MS-PBEl run on cubic TaPdCuIn [F-43m] finished: theoretical Eg = 0.00 eV
DFT (r2SCAN) run on tetragonal LiFeS2 [I-42d] finished: average volume per atom = 19.6 Å³ per atom
optPBE-vdW run on orthorhombic PtNi [Pmmn] finished: average volume per atom = 13.7 Å³ per atom
DFT (PBEsol) run on tetragonal Fe6Cu3PdNi2 [P4/mmm], -1.5% isotropic strain within the (001) plane finished: cell parameter a = 2.490 Å, unit cell dimension c = 21.95 Å, crystal density = 9.143 g/cc, average nearest-neighbour interatomic distance = 2.484 Å, distance from nickel to the closest atom in its first coordination shell = 2.479 Å, distance from nickel to the furthest atom in its first coordination sphere = 2.490 Å
rev-vdW-DF2 run on MgAg2F12 [P-4m2] finished: average volume per atom = 14.9 Å³ per atom
DFT (PBEsol) run on rhombohedral RbK4LiAs2 [R-3m] finished: average volume per atom = 32.4 Å³ per atom
vdW-DF2 run on Ge2SeTe [R3m], R3m order with 55% unlike pairs (remark: doubtful: it includes the strain energy of another functional's geometry) finished: formation enthalpy = -0.11 eV atom⁻¹
hybrid DFT (HSE06) run on tetragonal Ba2Au3Sn4As [P-4m2] finished: formation enthalpy = -0.58 eV atom⁻¹
r2SCAN+rVV10 run on hexagonal SnSe [P63/mmc] finished: theoretical Eg = 0.00 eV [experiment: SnSe (Pnma): band gap = 0.88 eV (polycrystal, 95% dense, UV-Vis-NIR reflectance)]
DFT (PBEsol) run on TiFe3Ga2 [P4/mmm] finished: magnetic moment = 0.24 μB/atom
DFT (PBEsol) run on PtGeO [Pca21] finished: shear sound speed (polycrystalline) = 2.481 km s⁻¹, Debye temperature (elastic) = 345.5 K
DFT (PBEsol) run on corundum-type In2S3, uniaxial strain ε = -0.5% along [11-20] finished: directionally averaged hole effective mass (harmonic mean) = 0.664 m₀, E_strain = 0.140 meV atom⁻¹, uniaxial stress σ (positive in tension) = -0.385 GPa